Relaxed structures from a DFT study of interstitial Co in ZrSiO4 (I41/amd)

They can include metastable forms and reference structures, such as a clean host or a free molecule. Learned potentials proposed many of the starting structures, and made any amorphous part.

A periodic cell (CoO64Si16Zr16, charge +4, atomic moments summing to 0.9 μB), relaxed in r2SCAN with forces of up to 0.28 eV/Å left:
97
Lattice="6.6226 -6.6226 5.988 6.6226 6.6226 5.988 -6.6226 -6.6226 5.988" pbc="T T T"
Co 1.646 0.145 1.492
O -1.201 -1.718 2.637
O 1.272 -1.379 2.628
Si -0.003 -1.59 3.724
Zr 3.419 1.669 3.783
O 3.322 -2.898 4.186
O 3.358 -0.457 4.152
O 0.101 -2.844 4.739
O -0.027 -0.379 4.799
Zr 0.022 -4.961 5.199
Si 3.317 -1.658 5.255
O -2.136 -4.903 5.549
O 2.07 1.635 5.558
O 2.072 -4.983 5.676
O 4.493 -4.998 5.664
O 4.531 1.675 5.652
O -4.664 -5.24 6.139
O 2.089 -1.651 6.309
O 4.535 -1.667 6.32
Zr 6.426 4.809 6.637
Zr 0.003 -1.66 6.731
Zr 6.614 -1.644 6.742
Si 3.267 1.651 6.674
Si 3.281 -4.971 6.757
Si -3.147 -4.925 6.757
O -0.053 -6.185 7.131
O -0.017 -3.755 7.125
O 6.473 -3.766 7.118
O 6.622 0.422 7.141
O 6.698 2.854 7.148
O 6.429 -6.255 7.18
O -3.135 -6.255 7.781
O 3.347 -6.186 7.83
O -3.179 -3.765 7.843
O 3.311 -3.756 7.836
O 3.279 0.439 7.757
O 3.262 2.872 7.751
Zr 3.283 -8.269 8.239
Si 0.013 -4.971 8.203
Si 6.44 -4.925 8.204
Zr 3.29 -1.663 8.23
Si 6.652 1.627 8.214
Zr -3.132 -8.438 8.321
O 1.241 -8.254 8.647
O -1.24 -1.668 8.641
O 7.817 -1.7 8.642
O -1.161 -8.324 8.675
O 1.205 -1.65 8.652
O 5.371 -1.684 8.679
O 7.957 -5.24 8.822
O -1.2 -4.998 9.296
O 1.222 -4.984 9.284
O 7.846 1.615 9.308
O 5.415 1.67 9.251
O 5.431 -4.904 9.413
Zr 3.372 1.666 9.578
Si 0.062 -8.297 9.747
Si -0.023 -1.658 9.708
Si 6.607 -1.681 9.732
Zr 9.903 1.605 9.745
Zr 3.273 -4.961 9.763
O 9.865 -2.899 10.142
O 9.903 -0.457 10.142
O 3.248 -9.539 10.151
O 3.33 -7.074 10.153
O 3.191 -2.843 10.221
O 3.32 -0.378 10.161
O 0.05 -9.523 10.806
O 0.012 -7.079 10.807
O -0.029 -2.9 10.774
O 6.669 -2.917 10.797
O -0.064 -0.456 10.81
O 6.587 -0.452 10.797
Zr -0.124 -11.577 11.178
Si 3.309 -8.304 11.218
Zr 0.015 -5.017 11.201
Si 9.854 -1.675 11.202
Si 3.295 -1.589 11.237
Zr 6.541 -4.957 11.374
O 2.071 -5.007 11.642
O 4.5 -4.951 11.698
O 2.099 -8.324 12.308
O 4.546 -8.308 12.269
O 4.494 -1.717 12.322
O 11.076 -1.702 12.274
O 8.675 -1.632 12.302
O 2.021 -1.38 12.334
Si 3.265 -4.996 12.736
Zr 6.633 -1.647 12.712
O 6.638 -6.184 13.192
O 6.656 -3.75 13.198
O 3.294 -6.201 13.808
O 3.219 -3.768 13.802
Zr 3.304 -8.263 14.205
Si 6.649 -4.972 14.274
O 5.386 -4.948 15.297
O 7.846 -4.988 15.39

A periodic cell (CoO64Si16Zr16, charge +5, atomic moments summing to 3.8 μB), relaxed in r2SCAN with forces of up to 0.34 eV/Å left:
97
Lattice="6.6226 -6.6226 5.988 6.6226 6.6226 5.988 -6.6226 -6.6226 5.988" pbc="T T T"
Co 1.52 0.24 1.536
O -1.196 -1.704 2.656
O 1.252 -1.41 2.669
Si 0.001 -1.634 3.748
Zr 3.399 1.7 3.807
O 3.305 -2.883 4.188
O 3.338 -0.435 4.164
O 0.084 -2.897 4.755
O -0.012 -0.463 4.879
Zr 0.034 -4.965 5.226
Si 3.307 -1.643 5.257
O -2.107 -4.929 5.601
O 2.073 1.657 5.618
O 2.094 -4.963 5.694
O 4.532 -4.986 5.698
O 4.533 1.707 5.672
O -4.66 -5.087 6.034
O 2.09 -1.654 6.33
O 4.534 -1.647 6.311
Si -3.198 -4.864 6.745
Zr 6.628 -1.572 6.715
Si 3.285 1.669 6.716
Zr 6.458 4.797 6.654
Si 3.311 -4.971 6.777
Zr 0.011 -1.686 6.772
O 6.538 -6.286 7.147
O -0.002 -3.746 7.143
O 6.612 0.473 7.115
O -0.025 -6.164 7.173
O 6.71 2.867 7.191
O 6.523 -3.651 7.262
O -3.271 -6.199 7.783
O 3.283 -6.204 7.824
O 3.283 0.45 7.788
O 3.299 2.878 7.8
O 3.354 -3.75 7.853
O -3.171 -3.724 7.854
Si 0.019 -4.941 8.239
Zr 3.3 -1.645 8.244
Si 6.653 1.628 8.241
Zr -3.194 -8.417 8.311
Zr 3.303 -8.272 8.264
O 5.383 -1.521 8.635
O 7.856 -1.47 8.593
O -1.184 -8.287 8.711
O 1.232 -8.255 8.688
Si 6.592 -4.235 8.741
O -1.223 -1.648 8.664
O 1.219 -1.646 8.677
O 7.959 -5.11 9.011
O -1.204 -4.982 9.31
O 1.23 -4.945 9.31
O 5.428 1.629 9.294
O 7.849 1.573 9.334
O 5.411 -5.114 9.365
Si 6.639 -1.583 9.64
Zr 3.356 1.656 9.641
Si -0.008 -1.619 9.731
Si 0.043 -8.275 9.778
Zr 3.304 -4.975 9.756
Zr 9.926 1.621 9.767
O 6.723 -3.188 10.104
O 9.859 -2.867 10.149
O 3.287 -9.535 10.174
O 3.343 -7.075 10.165
O 3.277 -2.848 10.212
O 3.315 -0.387 10.178
O 9.917 -0.43 10.181
O 0.032 -9.485 10.848
O 0.017 -7.04 10.809
O -0.026 -2.871 10.792
O -0.048 -0.408 10.812
O 6.606 -0.604 10.9
Zr -0.085 -11.526 11.227
Si 3.329 -8.299 11.233
Zr 0.028 -4.981 11.216
Si 9.851 -1.659 11.229
Si 3.311 -1.602 11.252
Zr 6.566 -5.11 11.379
O 2.093 -4.996 11.653
O 4.53 -4.927 11.703
O 2.114 -8.296 12.306
O 4.561 -8.294 12.292
O 4.525 -1.718 12.342
O 8.644 -1.703 12.305
O 11.079 -1.678 12.3
O 2.061 -1.445 12.355
Si 3.289 -4.978 12.743
Zr 6.631 -1.58 12.838
O 6.641 -3.727 13.118
O 6.628 -6.171 13.227
O 3.355 -6.178 13.821
O 3.221 -3.759 13.817
Zr 3.329 -8.238 14.212
Si 6.645 -4.909 14.265
O 5.401 -4.869 15.311
O 7.846 -4.916 15.37

A periodic cell (CoO64Si16Zr16, charge +2, atomic moments summing to 2.9 μB), relaxed in r2SCAN with forces of up to 0.49 eV/Å left:
97
Lattice="6.6226 -6.6226 5.988 6.6226 6.6226 5.988 -6.6226 -6.6226 5.988" pbc="T T T"
O -1.258 -1.658 2.623
O 1.182 -1.678 2.674
Si -0.058 -1.668 3.729
Zr 3.266 1.622 3.746
O 3.304 -2.869 4.159
O 3.276 -0.445 4.158
O -0.067 -2.887 4.802
O -0.057 -0.453 4.806
Si 3.283 -1.649 5.237
Zr -0.056 -4.985 5.251
O 4.496 -5.067 5.655
O -2.109 -4.996 5.66
O -4.515 -4.944 5.673
O 2.046 -4.915 5.656
O 2.038 1.657 5.676
O 4.482 1.652 5.658
O 2.054 -1.67 6.284
O 4.497 -1.655 6.313
Si -3.3 -4.974 6.749
Si 3.247 -4.987 6.743
Zr -0.016 -1.665 6.69
Si 3.267 1.652 6.737
Zr 6.575 -1.638 6.754
Zr 6.658 4.916 6.772
O 6.583 -6.19 7.117
O -0.024 -6.192 7.164
O -0.085 -3.739 7.173
O 6.602 -3.75 7.172
O 6.571 0.43 7.164
O 6.546 2.865 7.165
O -3.34 -6.196 7.807
O 3.24 -6.222 7.791
O -3.314 -3.754 7.811
O 3.318 -3.764 7.792
O 3.253 0.432 7.81
O 3.317 2.885 7.8
Zr -3.339 -8.265 8.221
Si -0.041 -4.971 8.236
Si 6.581 -4.994 8.232
Zr 3.297 -1.667 8.217
Si 6.54 1.645 8.228
Zr 3.248 -8.291 8.286
O 1.196 -1.754 8.583
O -1.264 -8.268 8.665
O 1.177 -8.286 8.69
O 5.363 -1.657 8.665
O 7.788 -1.665 8.651
O -1.306 -1.555 8.876
O -1.257 -4.972 9.314
O 1.188 -4.966 9.298
O 5.359 -4.994 9.297
O 7.801 -5.004 9.299
O 5.345 1.623 9.312
O 7.76 1.673 9.297
Si -0.049 -8.256 9.738
Zr 3.274 -4.975 9.739
Si 0.08 -1.744 9.72
Si 6.578 -1.67 9.742
Zr 3.29 1.641 9.718
Zr 9.764 1.756 9.677
O 3.272 -2.886 10.149
O 9.796 -2.912 10.127
O 3.244 -0.448 10.149
O 3.299 -9.506 10.17
O 3.288 -7.075 10.167
O 9.675 -0.452 10.204
Co 11.541 -0.116 10.647
O -0.068 -9.476 10.813
O -0.042 -7.054 10.817
O 0.041 -2.901 10.83
O 6.582 -2.892 10.811
O 0.189 -0.455 10.771
O 6.607 -0.452 10.815
Si 3.289 -8.288 11.247
Zr -0.043 -4.99 11.223
Zr 6.574 -4.98 11.23
Si 9.744 -1.763 11.234
Si 3.279 -1.668 11.22
Zr 0.123 -11.454 11.272
O 2.046 -4.988 11.659
O 4.488 -4.996 11.658
O 11.134 -1.571 12.099
O 2.051 -8.3 12.301
O 4.493 -8.281 12.348
O 2.073 -1.676 12.317
O 4.493 -1.655 12.296
O 8.642 -1.763 12.38
Si 3.268 -4.99 12.723
Zr 6.547 -1.675 12.745
O 6.606 -6.222 13.17
O 6.511 -3.77 13.185
O 3.25 -6.189 13.829
O 3.266 -3.754 13.792
Zr 3.224 -8.313 14.198
Si 6.58 -5.001 14.235
O 5.361 -5.1 15.349
O 7.805 -4.908 15.302

A periodic cell (CoO64Si16Zr16, charge -3), relaxed in r2SCAN with forces of up to 0.22 eV/Å left:
97
Lattice="6.6226 -6.6226 5.988 6.6226 6.6226 5.988 -6.6226 -6.6226 5.988" pbc="T T T"
O -1.222 -1.616 2.687
O 1.216 -1.64 2.719
O 1.234 1.216 3.49
Zr 3.332 1.58 3.721
Si -0.018 -1.678 3.781
O 3.295 -2.949 4.188
O 3.337 -0.53 4.158
O -0.013 -2.943 4.794
O -0.101 -0.525 4.908
Zr 0.023 -5.051 5.201
Si 3.272 -1.718 5.25
O -2.056 -5.099 5.609
O 4.503 -5.082 5.635
O 4.513 1.651 5.641
O 2.091 -5.016 5.666
O -4.482 -4.925 5.685
O 2.072 1.532 5.784
O 2.055 -1.702 6.32
O 4.492 -1.657 6.311
Si -3.234 -5.015 6.726
Si 3.318 -5.015 6.734
Zr 6.585 -1.571 6.702
Zr -0.076 -1.69 6.783
Si 3.337 1.605 6.754
Zr 6.631 5.09 6.787
O 6.377 -3.694 6.985
O 6.407 0.59 7.022
O 0.026 -3.789 7.147
O 0.024 -6.219 7.152
O 6.733 -6.04 7.202
O 6.638 2.976 7.194
O -3.302 -6.248 7.779
O 3.302 -6.223 7.818
O -2.987 -3.816 7.756
O 3.329 -3.782 7.787
O 3.374 0.4 7.846
O 3.356 2.84 7.816
Zr -3.319 -8.319 8.244
Si 0.046 -4.997 8.225
Zr 3.35 -1.695 8.247
Si 6.609 1.696 8.195
Zr 3.306 -8.313 8.254
Si 6.739 -4.684 8.303
O 7.695 -0.913 8.36
O -1.228 -8.271 8.643
O 1.23 -8.268 8.657
O -1.259 -1.669 8.693
O 1.21 -1.668 8.689
O 5.408 -1.69 8.665
O -1.149 -5.022 9.316
O 1.274 -4.968 9.287
O 5.405 -4.979 9.294
O 5.416 1.638 9.296
O 7.844 1.676 9.262
Co 8.052 -3.456 9.605
Si 6.823 -1.712 9.598
Si -0.002 -8.272 9.704
Zr 3.379 -5.007 9.742
Si -0.032 -1.643 9.742
Zr 3.326 1.613 9.736
Zr 9.937 1.575 9.71
O 3.349 -9.538 10.137
O 3.273 -7.105 10.179
O 3.294 -2.914 10.171
O 3.283 -0.477 10.17
O 9.872 -0.503 10.179
O 9.996 -2.971 10.273
O -0.012 -9.508 10.724
O 0.007 -7.054 10.779
O -0.015 -2.85 10.827
O 6.694 -0.504 10.788
O -0.003 -0.424 10.835
O 6.437 -2.899 10.949
Si 3.305 -8.341 11.241
Zr -0.014 -4.914 11.207
Si 3.293 -1.694 11.24
Zr -0.002 -11.555 11.277
Zr 6.623 -5.01 11.254
Si 9.933 -1.69 11.27
O 2.071 -5.003 11.682
O 4.505 -5.028 11.66
O 2.051 -8.434 12.259
O 4.51 -8.329 12.297
O 2.07 -1.686 12.312
O 4.491 -1.667 12.323
O 8.727 -1.724 12.345
O 11.164 -1.622 12.33
Si 3.301 -5.024 12.743
Zr 6.595 -1.705 12.684
O 6.601 -6.228 13.206
O 6.644 -3.765 13.231
O 3.328 -6.224 13.819
O 3.322 -3.777 13.793
Zr 3.062 -8.433 14.297
Si 6.633 -5.003 14.259
O 5.408 -4.995 15.322
O 7.869 -5.014 15.313

A periodic cell (CoO64Si16Zr16, charge +2, atomic moments summing to 2.9 μB), relaxed in r2SCAN with forces of up to 0.44 eV/Å left:
97
Lattice="6.6226 -6.6226 5.988 6.6226 6.6226 5.988 -6.6226 -6.6226 5.988" pbc="T T T"
O 1.217 -1.545 2.611
O -1.232 -1.733 2.66
Si -0.004 -1.642 3.725
Zr 3.343 1.672 3.774
O 3.317 -0.456 4.135
O 3.311 -2.891 4.176
O 0.064 -2.871 4.778
O -0.029 -0.422 4.791
Zr 0.025 -4.966 5.217
Si 3.305 -1.653 5.243
O 4.502 -4.976 5.649
O -2.065 -4.882 5.589
O 2.081 1.64 5.622
O 2.084 -4.985 5.664
O 4.522 1.654 5.664
O -4.553 -5.065 5.851
O 4.527 -1.655 6.306
O 2.085 -1.649 6.309
Si 3.294 -4.976 6.744
Si -3.171 -4.874 6.729
Zr -0.003 -1.658 6.735
Zr 6.615 -1.653 6.739
Si 3.286 1.644 6.721
Zr 6.447 4.806 6.691
O -0.029 -6.191 7.148
O 6.54 -3.745 7.132
O 6.618 0.412 7.147
O 6.635 2.828 7.15
O 6.404 -6.187 7.198
O -0.009 -3.749 7.153
Co -4.961 -6.541 7.271
O -3.122 -6.19 7.76
O 3.32 -6.197 7.814
O 3.299 -3.755 7.81
O -3.231 -3.731 7.839
O 3.288 0.431 7.8
O 3.281 2.863 7.796
Zr 3.279 -8.286 8.247
Si -0.007 -4.972 8.221
Si 6.498 -4.897 8.25
Zr 3.3 -1.667 8.227
Si 6.623 1.611 8.229
Zr -3.188 -8.406 8.293
O -1.187 -8.312 8.669
O 1.227 -8.271 8.651
O 1.216 -1.651 8.671
O 5.387 -1.674 8.662
O 7.831 -1.673 8.651
O -1.228 -1.636 8.665
O 7.863 -5.06 9.129
O -1.221 -4.983 9.308
O 1.208 -4.981 9.299
O 5.396 1.64 9.277
O 7.84 1.628 9.298
O 5.368 -4.896 9.372
Si 0.033 -8.288 9.738
Zr 3.278 -4.975 9.744
Si 6.613 -1.67 9.727
Si -0.009 -1.648 9.733
Zr 3.324 1.645 9.681
Zr 9.913 1.619 9.736
O 3.258 -9.529 10.167
O 3.315 -7.077 10.153
O 3.267 -2.881 10.168
O 9.892 -2.888 10.155
O 3.334 -0.424 10.177
O 9.91 -0.447 10.156
O 0.022 -9.509 10.799
O 0.005 -7.072 10.801
O -0.04 -2.895 10.79
O 6.646 -2.899 10.793
O -0.014 -0.452 10.849
O 6.599 -0.449 10.8
Zr -0.083 -11.558 11.185
Si 3.306 -8.296 11.229
Zr -0.002 -5.008 11.206
Si 3.325 -1.662 11.22
Si 9.871 -1.668 11.215
Zr 6.593 -4.977 11.265
O 2.077 -4.984 11.652
O 4.519 -4.978 11.677
O 2.091 -8.296 12.308
O 4.536 -8.3 12.288
O 4.519 -1.72 12.315
O 8.68 -1.65 12.303
O 11.086 -1.691 12.293
O 2.067 -1.596 12.296
Si 3.293 -4.994 12.726
Zr 6.627 -1.66 12.713
O 6.633 -6.19 13.154
O 6.637 -3.755 13.161
O 3.297 -6.2 13.804
O 3.275 -3.774 13.805
Zr 3.31 -8.264 14.219
Si 6.632 -4.976 14.232
O 5.39 -4.966 15.288
O 7.833 -4.986 15.338

A periodic cell (CoO168Si42Zr42, charge +3), relaxed in r2SCAN:
253
Lattice="-13.2452 0 5.988 -6.6226 -13.2452 0 3.3113 3.3113 14.9701" pbc="T T T"
O -4.53 -8.312 0.338
Si -3.308 -4.955 0.747
O -6.777 -10.359 1.122
O -6.805 -12.85 1.192
O -9.906 -12.809 1.823
O -3.306 -6.176 1.819
O -3.314 -3.736 1.822
Si -6.769 -11.517 2.212
Si -6.626 -4.954 2.255
Zr -3.361 -1.659 2.263
O -1.199 -1.687 2.644
O -7.844 -8.284 2.678
O -5.405 -8.312 2.657
O -5.425 -1.642 2.682
O -12.019 -11.601 3.313
O -7.844 -4.953 3.331
O -5.404 -4.965 3.325
O -7.815 -11.527 3.399
Zr -9.96 -11.578 3.75
Si -6.617 -8.294 3.743
Zr -3.313 -4.958 3.746
Si -6.648 -1.657 3.748
Zr -9.936 -4.963 3.758
O -9.942 -9.503 4.166
O -9.938 -7.057 4.17
O -3.321 -7.056 4.159
O -3.312 -2.862 4.159
O -10.03 -2.835 4.232
O -3.287 -0.427 4.163
O -13.243 -9.519 4.81
O -6.566 -9.544 4.789
O -13.251 -7.083 4.809
O -6.621 -7.079 4.819
O -6.622 -2.872 4.825
O -6.649 -0.435 4.82
O -0.018 -0.376 4.803
Zr -13.227 -11.592 5.228
Si -9.935 -8.281 5.238
Zr -13.246 -5.022 5.216
Zr -6.618 -4.974 5.24
Si -3.287 -1.649 5.237
Zr -6.692 -11.578 5.35
Si -9.937 -1.584 5.253
O -15.369 -11.53 5.581
O -11.168 -11.604 5.666
O -8.741 -11.588 5.69
O -11.163 -4.986 5.67
O -8.718 -4.962 5.668
O -4.527 -4.966 5.662
O -2.088 -4.952 5.654
O -17.893 -11.81 6.098
O -15.339 -8.29 6.302
O -11.154 -8.286 6.312
O -8.707 -8.3 6.302
O -4.541 -8.264 6.317
O -8.734 -1.688 6.339
O -2.059 -1.66 6.297
O -4.51 -1.643 6.303
O -11.2 -1.399 6.347
Zr -13.245 -8.293 6.736
Zr -6.621 -8.259 6.748
Si -9.939 -4.997 6.732
Si -3.305 -4.964 6.734
Zr -13.42 -1.787 6.661
Zr -6.572 -1.669 6.723
Si -9.963 -11.6 6.758
Si -16.416 -11.518 6.767
O -13.264 -10.39 7.159
O -6.639 -10.372 7.179
O -13.253 -6.199 7.15
O -6.628 -6.181 7.16
O -13.207 -3.759 7.171
O -6.615 -3.744 7.162
O -6.656 0.427 7.159
O -0.008 0.444 7.181
Co -11.591 0.143 7.485
O -9.955 -10.379 7.817
O -9.924 -6.201 7.814
O -3.307 -6.184 7.808
O -9.971 -3.758 7.798
O -3.306 -3.743 7.805
O -9.756 0.395 7.79
O -3.318 0.423 7.816
O -16.406 -10.36 7.859
Si -13.229 -11.603 8.237
Zr -9.935 -8.298 8.231
Zr -3.314 -8.27 8.232
Zr -16.55 -8.239 8.234
Si -13.238 -4.997 8.236
Si -6.62 -4.964 8.237
Zr -3.277 -1.664 8.241
Zr -9.757 -1.786 8.311
Si -0.01 1.659 8.264
O -11.978 -1.399 8.623
O -14.468 -8.273 8.656
O -12.029 -8.287 8.651
O -7.842 -8.279 8.654
O -5.402 -8.271 8.665
O -7.771 -1.684 8.677
O -1.197 -1.659 8.653
O -5.362 -1.649 8.652
O -18.537 -11.809 8.871
O -14.447 -11.613 9.325
O -12.019 -11.599 9.307
O -14.46 -4.961 9.3
O -12.013 -4.986 9.298
O -5.402 -4.974 9.309
O -7.848 -4.949 9.301
O -1.23 1.654 9.322
O 1.212 1.664 9.32
Si -13.246 -8.279 9.727
Si -6.626 -8.276 9.731
Zr -3.308 -4.965 9.727
Si 0.018 -1.652 9.731
Si -13.242 -1.584 9.718
Zr -3.313 1.643 9.744
Zr -16.464 -11.554 9.784
Zr -9.928 -5.02 9.751
Si -6.544 -1.658 9.756
O -9.881 -0.443 10.142
O -16.584 -9.496 10.165
O -9.936 -9.512 10.152
O -9.936 -7.078 10.152
O -3.269 -7.058 10.169
O -9.912 -2.881 10.163
O -3.3 -2.878 10.157
O -3.295 -0.443 10.163
O -13.149 -2.834 10.738
O -13.256 -9.502 10.797
O -6.627 -9.495 10.806
O -13.244 -7.054 10.794
O -6.634 -7.058 10.805
O -6.581 -2.878 10.815
O -6.593 -0.432 10.811
O 0.011 -0.436 10.805
Si -16.57 -8.264 11.232
Si -9.945 -8.297 11.224
Si -3.278 -8.278 11.236
Zr -13.239 -4.962 11.212
Zr -6.614 -4.967 11.234
Si -3.3 -1.662 11.235
Si -9.912 -1.647 11.24
Zr -6.598 1.656 11.249
Zr -0.014 1.653 11.234
O -17.796 -11.595 11.583
O -11.147 -4.969 11.642
O -8.711 -4.979 11.649
O -2.083 -4.956 11.645
O -15.355 -11.574 11.659
O -4.524 -4.968 11.655
O -4.533 1.651 11.655
O -2.099 1.655 11.661
O 2.079 1.654 11.652
O -15.346 -8.275 12.292
O -11.164 -8.285 12.29
O -8.727 -8.285 12.297
O -4.522 -8.269 12.292
O -8.697 -1.655 12.308
O -4.519 -1.658 12.31
O -2.083 -1.664 12.308
O -11.144 -1.633 12.288
Si -16.599 -11.584 12.715
Zr -13.252 -8.27 12.706
Zr -6.658 -8.275 12.705
Si -9.931 -4.966 12.723
Si -3.3 -4.954 12.717
Zr -13.221 -1.662 12.729
Zr -6.606 -1.658 12.742
Zr -0.002 -1.663 12.725
Si -3.318 1.655 12.731
O -13.254 -10.367 13.148
O -6.651 -10.367 13.149
O -13.246 -6.176 13.132
O -13.239 -3.74 13.12
O -6.633 0.442 13.149
O -0.037 0.431 13.147
O -6.616 -6.193 13.154
O -6.626 -3.749 13.151
O -16.607 -10.365 13.784
O -9.955 -10.37 13.799
O -9.936 -6.184 13.794
O -3.288 -6.187 13.783
O -9.931 -3.741 13.789
O -3.303 -3.748 13.806
O -9.971 0.441 13.782
O -3.322 0.438 13.804
Zr -9.945 -8.277 14.208
Zr -3.412 -8.242 14.166
Si -13.242 -4.958 14.205
Si -6.625 -4.967 14.223
Zr -9.919 -1.655 14.227
Zr -3.307 -1.646 14.225
Si -6.642 1.66 14.222
Si -0.078 1.653 14.205
O -14.469 -8.276 14.624
O -12.027 -8.272 14.626
O -7.857 -8.282 14.644
O -5.429 -8.299 14.627
O -12.014 -1.655 14.639
O -1.215 -1.659 14.648
O -7.835 -1.641 14.66
O -5.398 -1.645 14.66
O -14.459 -4.953 15.283
O -12.026 -4.954 15.282
O -7.841 -4.967 15.298
O -5.403 -4.957 15.295
O 1.149 1.629 15.281
O -7.863 1.658 15.295
O -5.43 1.655 15.303
O -1.262 1.665 15.306
Si -13.248 -8.275 15.681
Si -6.647 -8.281 15.715
Zr -9.934 -4.966 15.71
Zr -3.323 -4.926 15.716
Si -6.618 -1.645 15.734
Zr -9.949 1.658 15.715
Zr -3.348 1.656 15.718
O -9.935 -9.503 16.135
O -9.921 -7.059 16.13
O -9.931 -2.875 16.141
O -9.929 -0.43 16.146
O -16.527 -9.497 16.155
O -3.312 -2.866 16.155
O -3.313 -0.427 16.151
O -13.246 -9.49 16.766
O -13.24 -7.061 16.767
O -6.611 -7.067 16.793
O -13.233 -2.872 16.791
O -6.617 -2.865 16.806
O -6.625 -0.428 16.82
Si -9.912 -8.279 17.19
Zr -6.628 -4.956 17.214
Zr -13.249 -4.947 17.197
Si -9.932 -1.657 17.212
Zr -6.646 1.651 17.212
O -11.166 -4.996 17.641
O -8.719 -4.977 17.636
O -4.563 1.648 17.657
O -8.722 1.678 17.652
O -11.134 -8.277 18.258
O -11.15 -1.668 18.289
O -8.717 -1.661 18.294
O -15.325 -8.288 18.355
Zr -13.184 -8.266 18.597
Si -9.939 -4.99 18.703
Si -9.951 1.663 18.704
O -13.245 -3.769 19.133
O -6.604 2.935 19.147
O -13.306 -6.235 19.162
O -9.952 0.428 19.779
O -9.986 2.867 19.802
Si -13.255 -4.985 20.207
O -12.015 -1.64 20.639
